DFT results

NpTe [Fm-3m], (110) surface, 4.3 Å film; r²SCAN+SOC; E_vac − E_F: 3.42 eV
V2Fe [P-3m1]; r²SCAN+rVV10; N(E) within ~0.2 eV of E_F: 0.444 states/eV per atom
Sc4C3 [I-43d], Cu substitutional on Sc (CuSc), 1 out of 16; PBEsol; calculated HOMO-LUMO energy gap ΔE_HL: 0.000 eV
TaTiSi [P4/mbm]; AM05; N(E) within ~0.4 eV of E_F: 0.614 states/eV per atom
(11-20)-oriented KNaTeBr6 surface [P312], 11.0 Å thick; HISS; electron affinity (EA): 4.98 eV
YRhPdIn [F-43m], neutral In-on-Rh antisite defect (InRh), vs. pure elements, 32 atoms/cell; N12 (remark: doubtful: it includes the strain energy of another functional's geometry); energy of formation: 0.90 eV
NiWO4 [P2/c], Al substituting for Ni, 1 in 4; r2SCAN (remark: not the ground state); calculated maximum bandgap in the neighbourhood of the Fermi energy: 1.574 eV; calculated HOMO-LUMO energy gap ΔE_HL: 0.000 eV; vs experiment: undoped NiWO4 (monoclinic wolframite, P2/c): band gap = 3.0 eV (powder, 300 K, optical absorption)
Nb3B2 [P4/mbm], Au substitutional on Nb (AuNb) (6-fold site), 1 out of 18; WC (remark: doubtful: it includes the strain energy of another functional's geometry); substitutional energy: 3.86 eV
(001)-oriented Co4Ni surface [Immm], 18.3 Å thick; r2SCAN (remark: doubtful: it includes the strain energy of another functional's geometry); γ_surf: 2.68 J m-2
(110)-oriented PbSn2SSe2 surface [I4/mmm], 11.8 Å thick; HSE06 (remark: doubtful: it includes the strain energy of another functional's geometry); γ_surf: 0.06 J m-2
ordered Sn0.875Ge0.125O [P4mm], Al substitutional on Sn (AlSn) (site 3 of 5), 1 out of 14; r²SCAN+rVV10; a: 5.287 Å; unit-cell parameter c: 9.308 Å; average distance from the dopant site to its 4 nearest neighbors: 1.836 Å; volume change per atom: -2.945 %
Ca2Cu4Ga3Si [P-4m2]; PBEsol; bulk elastic modulus: 84 GPa
ordered YHf0.5Zr0.5N2 [P2/m], neutral Hf-on-Zr antisite defect (HfZr), vs. pure elements, 64 atoms/cell; r²SCAN+SOC (remark: doubtful: it includes the strain energy of another functional's geometry); energy of formation: -0.01 eV
(110)-oriented CoNi2Cu2Al5 surface [P4mm], 8.2 Å thick; LDA; magnetic moment: 0.00 μB per atom
NbPd6Zn [P4/mmm], neutral Nb vacancy defect (VNb), 32-site supercell; r2SCAN; N(E) within ~0.4 eV of E_F: 0.740 states/eV per atom
SrAg2Al5 [Immm]; r2SCAN; a: 4.177 Å; lattice parameter b: 7.490 Å; unit-cell parameter c: 10.13 Å
(10-10)-oriented ordered PbSn2S1.5Se1.5 surface [P-3m1], 3.6 Å thick; r²SCAN+rVV10; electron affinity (EA): 3.98 eV
In3GaAl2P6 [C222]; HSE06; median of the energy distribution of optical transitions: 5.336 eV
ScGaO3 [P6_3/mmc], neutral O interstitial (O(i)), 30-site supercell; PBEsol; max. displacement of host atoms: 0.583 Å
In3Al3As4Sb2 [Cm], neutral As vacancy defect (VAs) (site 4 of 4), vs. pure elements, 36 atoms/cell; PBEsol (remark: doubtful); energy of formation: 2.25 eV
Ta7Mo [P2/m], neutral Mo-on-Ta antisite defect (MoTa) (site 2 of 4), 32-site supercell; r2SCAN; mean radial displacement of the defect's first coordination shell (positive outward): -0.042 Å; max. displacement of host atoms: 0.057 Å
TaAl7 [Fm-3m], Pb substitutional on Al (PbAl) (next to 10 Al and 2 Ta), 1 out of 56; r2SCAN; a: 8.035 Å; average distance from the dopant site to its 12 nearest neighbors: 2.950 Å; volume change per atom: 1.321 %
Lu2W3O12 (lutetium tungstate) [C2/c]; PBEsol; volume: 12.9 A^3/atom
Mo2Al2B7C [Fmm2], far configuration; r2SCAN; N(E) within ~0.4 eV of E_F: 0.251 states/eV per atom; energy of the pair relative to the two isolated defects: -0.128 eV
Ti4O5 [I4/m], Se substitutional on O (SeO) (5-fold site), 1 out of 20; HSE06; N(E) within ~0.4 eV of E_F: 0.217 states/eV per atom
Mg5PbNb2Ir8 [Fmm2], dopants on nearby sites; r2SCAN; minimum distance between the two lead atoms: 3.296 Å
CoCuSn4 [R-3m]; PBEsol; E_f: -0.08 eV/atom
Sr2Sn, thin (001)-oriented layer, thickness ≈ 10 Å, Eu substituted for the outermost Sr; HISS; electron affinity (EA): 2.23 eV
InAl2B3N6 [Cm], neutral N vacancy defect (VN) (site 1 of 6), 36-site supercell; HSE12s; calculated maximum bandgap in the neighbourhood of the Fermi energy: 0.997 eV; calculated HOMO-LUMO energy gap ΔE_HL: 0.997 eV; net μ_spin per cell: 1 μ_B; largest atomic spin magnetic moment: 0.178 μ_B
TaNb2MoW12 [Fmmm]; PBEsol; volume: 15.9 A^3/atom
(100)-oriented Hg3STe2 surface [Imm2], 11.2 Å thick; HSE06; calculated minimum vertical band gap: 1.096 eV
Ra2SrPtO6 [Fm-3m]; mBEEF; N(E) within ~0.2 eV of E_F: 1.054 states/eV per atom